Simulation summary

At the SevenNet-l3i5 (machine-learned potential) level, monoclinic Mg2Cd3ZnO6 (P2/m) shows a lowest optical phonon frequency at Γ (imaginary shown as negative) of -79.54 cm-1. According to HSE06, orthorhombic WTiTe4 (Cmm2) has an electronic density of states near the Fermi level (within about 0.2 eV) of 0.287 states/eV per atom. At the r²SCAN50 level, Cd2SeTe (P3m1) shows a calculated E_g of 3.28 eV. At the rev-vdW-DF2 level, rhombohedral Zn2SbTi3O8 (R-3m) (lattice parameters set to Zn2SbNi3O8 values) shows an electronic density of states near the Fermi level (within about 0.4 eV) of 0.426 states/eV per atom. At the PBEsol+DMFT level, cubic Ni7Ge (Fm-3m) shows a calculated E_g of 0.00 eV. At the r²SCAN level, trigonal SrMg2As2O8 (P-3) shows a Voigt–Reuss–Hill shear modulus of 24.97 GPa, a Hill-averaged Young's modulus of 67.62 GPa, a single-crystal elastic constant C11 of 121.2 GPa, a single-crystal elastic constant C12 of 64.30 GPa and a single-crystal elastic constant C13 of 53.70 GPa. At the rev-vdW-DF2 level, rhombohedral H4GeNI3 (R3) (remark: doubtful: it relaxed to a cell whose proportions differ from the given one's by over 8%) shows a m_h* (harmonic average over directions) of 0.190 m0, a Voigt–Reuss–Hill shear modulus of 5.91 GPa, a Hill-averaged Young's modulus of 15.12 GPa, a single-crystal elastic constant C11 of 29.80 GPa and a single-crystal elastic constant C12 of 12.22 GPa. At the r²SCAN level, cubic Fe (Fm-3m) (remark: doubtful) shows a volume per atom of 12.3 Å³ per atom. Experimentally, Fe (Fm-3m) has a volume of 11.58 Å³/atom (diffraction). According to r²SCAN0, tetragonal Cu2ZnSnS4 (I-4) has a calculated E_g of 2.35 eV. At the HSE06 level, monoclinic CuSnCl3 (Pm) shows a calculated minimum vertical band gap of 3.509 eV. According to r²SCAN, MnFeCo2Ni4 (Pmm2) (-3% biaxial strain in the (001) plane) has a longest center-to-vertex distance in the Mn coordination polyhedron of 2.580 Å and a (001) out-of-plane strain of 4.388 %. According to r²SCAN+D3(BJ), monoclinic C7H11NO4 (P2_1) has a lowest optical phonon frequency at Γ (imaginary shown as negative) of 39.00 cm-1. At the BEEF-vdW level, monoclinic KCuGaF6 (C2) shows a net magnetization of 0.11 Bohr magnetons per atom. At the HISS level, monoclinic AuSi4Sb2 (C2/m) (-2% biaxial strain parallel to (001)) shows a volume per atom of 20.8 Å³ per atom. According to r²SCAN, monoclinic Hf5Se3S (Cm) (lattice parameters set to Ti5Se3S values) has a ⟨d_NN⟩ of 2.593 Å and an average distance from the Hf site to the atoms in its nearest-neighbour shell of 2.732 Å. At the mBJ level, trigonal Ba3As2S8 (P-3m1) (+0.75% biaxial strain parallel to (0001)) shows a strong-absorption edge at α = 10 × 10⁴ cm⁻¹ of 3.710 eV, a reflectance at 589 nm of 15.80 %, a refractive index at a wavelength of 589 nm of 2.320, an extinction coefficient k at 589 nm of 0.000, a refractive index at a wavelength of 193 nm of 2.589 and an extinction coefficient k at 193 nm of 1.673. According to SevenNet-l3i5 (machine-learned potential), orthorhombic NiPtCu3 (Imm2) (remark: without LO-TO splitting) has a top zone-centre optical mode of 231 cm-1. At the PET-OMat-S (machine-learned potential) level, tetragonal Sr4CdS5 (I4/mmm) (remark: without LO-TO splitting) shows a top zone-centre optical mode of 306 cm-1. According to r²SCAN, orthorhombic Sr2Cr2O5 (Pmmm) (spin polarisation off) (remark: doubtful: the run may have ended in a false, metastable or unconverged electronic or spin state) has a total energy with respect to the ferromagnetically initialized calculation of 967.4 meV per Cr atom. According to r²SCAN, trigonal Ga4N2PAs (P3m1) (P3m1 ordering, 30% unlike pairs) has a volume per atom of 16.2 Å³ per atom. At the r²SCAN+D3(BJ) level, tetragonal Cu2InBTe4 (I-4) (remark: doubtful: it includes the strain energy of another functional's geometry) shows an E_f of -0.08 eV per atom. At the HSE06+D3 level, alpha-CF4 (C2/c) shows a volume per atom of 13.4 Å³ per atom. When it is measured, the volume is 13.32 Å³/atom (diffraction). At the HSE06 level, CuAl2O4 spinel (-0.5% uniaxial deformation along [111]) shows a net magnetization of 0.14 Bohr magnetons per atom. At the rVV10 level, orthorhombic C2Cl4N3P (Cmcm) shows a m_h* (harmonic average over directions) of 1.682 m0. At the r²SCAN level, rutile VO2 (P4_2/mnm) (-2.25% uniaxial deformation along [110]) shows a net magnetization of 0.33 Bohr magnetons per atom. According to HSE06, orthorhombic Ag2CdSiSe2Te2 (Fmm2) (+2% biaxial strain in (001), no Poisson relaxation) has a calculated minimum vertical band gap of 0.949 eV, a strain energy of 6.376 meV/atom and a mean biaxial stress (tension positive) of 1.814 GPa. At the r²SCAN level, rhombohedral Ti5Al2CN2 (R-3m) shows an E_f of -1.24 eV per atom. According to GW (G₀W₀@r²SCAN), rhombohedral Pb3SnHgSe5 (R3m) has a calculated E_g of 0.60 eV. At the LDA level, In6Ga2N (Fm-3m) (remark: doubtful: it includes the strain energy of another functional's geometry) shows an E_f of 0.22 eV per atom. At the r²SCAN+D3(BJ) level, γ-GaSe (+1% uniaxial deformation along [11-20]) shows a calculated minimum vertical band gap of 1.341 eV. Experimentally, unstrained GaSe (R3m) has a band gap of 2.0 eV. According to AM05, 2H delafossite AgAlO2 has a calculated minimum vertical band gap of 2.508 eV. According to r²SCAN+D3(BJ), monoclinic Hg3Bi2S2Cl8 (C2/m) has a volume per atom of 26.6 Å³ per atom. Experimentally, it has a volume of 26.40 Å³/atom (293 K, diffraction).